Ga₂S₂Te (I4₁md), Ta replacing Ga, 1 out of 16 | SevenNet-0 (machine-learned potential) | substitutional energy 0.14 eV
Br₆HfTi (P-31m), neutral Hf interstitial, 24-atom host supercell, chemical potentials taken from the elemental phases | DFT-r2SCAN (remark: doubtful: it includes the strain energy of another functional's geometry) | energy of formation 1.62 eV
(110) CrIr surface (P4/mmm), 16.8 Å thick film | DFT-PBEsol (remark: doubtful) | work function φ 5.00 eV
GaPt₄Sn (P4/mmm) | DFT-PBEsol | electronic DOS in a window of about ±0.4 eV centered on the Fermi energy 0.343 states/eV per atom
TaNb2Mo3 (Pmma) | DFT-PBEsol | bulk modulus 235 GPa
Ba₂Ga₇Sn (C222), Ge replacing Ga (site 3 of 5), 1 out of 21 | DFT-r2SCAN | substitutional energy 0.29 eV
Y2Ag2Te3Se (P-3m1) | DFT-HSE06 | cell volume per atom 27.9 Å³ per atom
Ba₂Nb₅O₉ (P4/mmm) | DFT-HSE06 | electronic DOS in a window of about ±0.4 eV centered on the Fermi energy 0.119 states/eV per atom
AgBa₂Ga₃ (Fmmm), K replacing Ba (next to 2 Ag and 10 Ga), 1 out of 8 | DFT-HSE06 | substitutional energy 1.47 eV
(10-10) LaMgRu surface (P-62m), 6.3 Å thick film | DFT-r2SCAN | electronic DOS in a window of about ±0.2 eV centered on the Fermi energy 0.597 states/eV per atom
(100) Pd₂Si₂Sr surface (I4/mmm), 4.3 Å thick film | DFT-HSE06 | theoretical band gap 0.00 eV
BiMg₂O₆Sc (R3), Sb replacing Bi, 1 out of 4 | PET-OMat-S+D3(BJ) (machine-learned potential) | substitutional energy -2.37 eV
MgLi2SiS4 (I-42m) | PET-OMat-S (machine-learned potential) | bulk modulus 44 GPa
(11-20) BeCd₃S₂Te₂ surface (R3m), 8.4 Å thick film | DFT-HSE06 | theoretical band gap 2.40 eV
Cu₂Rb₂STe (Amm2), As replacing S, 1 out of 6 | r2SCAN+D3(BJ)-ATM | total spin magnetic moment of the cell 1 μB | maximum site-projected spin moment 0.267 μB
(11-20) MgO₃Zn₂ surface (P-3m1), 7.5 Å thick film | DFT-HSE06 | electron affinity (EA) 3.63 eV
S₄SnZr (Pmc2₁), sheet, 2-layer | r2SCAN+D3(BJ) | electron affinity (EA) 6.27 eV
Y2AuZn7 (P-4m2) | DFT-r2SCAN | lattice parameter a 4.031 Å | c lattice constant 11.06 Å
Cl₂Sb₅Se₁₈Y₂₅ (P1), pair arrangement: intermediate | DFT-HSE06 (remark: doubtful: it includes the strain energy of another functional's geometry) | pair interaction energy (negative = attractive) -0.058 eV
Al8P2As3Sb3 (Cm), neutral As vacancy (site 2 of 3), 32-atom cell, from the pure elements | DFT-r2SCAN | energy of formation 4.29 eV
Pd2PtSn2 (Cmc21) | DFT-PBEsol | Debye temperature (elastic) 229.2 K
(110) Fe₂Ir₅Ni₂ surface (C2/m), 10.6 Å thick film | OFR2 (remark: not the ground state) | electronic DOS in a window of about ±0.2 eV centered on the Fermi energy 1.331 states/eV per atom | spin polarization near EF -5.01 % | maximum site-projected spin moment 2.992 μB
TaMo2C, (11-20) film, about 8 Å thick (on the ordered crystal's own axes) | DFT-PBEsol | lattice parameter a 5.190 Å | unit-cell parameter b 14.20 Å | mean nearest-neighbour distance 2.216 Å | geometric thickness (center to center of the outermost atoms) 6.264 Å
BaSiSr (F-43m) | DFT-HSE06 | theoretical minimum direct band gap 0.584 eV
Au₅Cu (P4/mmm) | AM05 | cell volume per atom 16.3 Å³ per atom
Cl₅InLa₄ (C2/m), neutral Cl vacancy (site 2 of 3), calculated in a cell of 30 atoms | r2SCAN+SOC | electronic DOS in a window of about ±0.4 eV centered on the Fermi energy 0.580 states/eV per atom
silver(II) fluoride (AgF₂) (Pbcn), (010) slab, 5.3 Å thick film | DFT-PBEsol | theoretical band gap 0.33 eV; vs measured: bulk AgF2 (alpha-AgF2, Pbca): band gap 2.2 eV (ceramic, spectroscopic ellipsometry)
(010) GeRhZr surface (Pnma), 8.0 Å thick film | PET-MAD-S 1.6 (machine-learned potential) | surface energy γ 2.23 J/m2
NaNpCO5 (Pmn21), (100) surface, 4.9 Å film | DFT-PBEsol | maximum site-projected spin moment 1.446 μB
CaScSe₂ (P4/mmm), Na replacing Ca, 1 out of 8 | DFT-r2SCAN | electronic DOS in a window of about ±0.4 eV centered on the Fermi energy 0.420 states/eV per atom
AgCu₇ (Cmmm), neutral Ag-on-Cu antisite (site 3 of 3), calculated in a cell of 32 atoms | DFT-r2SCAN | electronic DOS in a window of about ±0.4 eV centered on the Fermi energy 0.276 states/eV per atom
Mn2Co5 (C2/m) | DFT-r2SCAN | electronic DOS in a window of about ±0.4 eV centered on the Fermi energy 0.846 states/eV per atom | spin polarization near EF -38.85 % | maximum site-projected spin moment 3.274 μB